DFT results

* InIrTiSr [F-43m]: N12 calculated band gap 0.5 eV
* HgPbS2 [Pmc2_1], in the unit cell of CdHgS2: HSE03 calculated band gap 1.2 eV
* Nb6TaZn [I4/mmm]: HSE06 hybrid DFT calculated band gap 0.0 eV
* GeSc2Te4 [R-3m], +1% biaxial strain in the (0001) plane: rVV10 calculated band gap 0.8 eV
* cesium hexachloroplutonate(IV) [P-3m1], +1.6% equibiaxial strain in (11-20): DFT (PBEsol) calculated band gap 0.3 eV
* BiAlTe3 [P21/m]: SOGGA (remark: doubtful: the gap is so narrow that the bands may be crossed or inverted) calculated band gap 0.1 eV
* Ca3SiO [Imma], -2% equibiaxial strain in (001): r2SCAN+D3(BJ) calculated band gap 0.2 eV [lab value: unstrained Ca3SiO (Imma): band gap 0.87 eV (powder, diffuse reflectance)]
* ZnSbO2I [P21/m]: AM05+U calculated band gap 2.2 eV
* AsCl2Br [P1], at 6 GPa: HSE06+D3 calculated band gap 2.4 eV
* Ge2Si [I-4m2]: DFT-LDA calculated band gap 0.5 eV
* In2Au2TeSe3 [P1]: r2SCAN meta-GGA calculated band gap 1.3 eV
* AlGaB2N4 [Amm2]: HSEsol calculated band gap 4.3 eV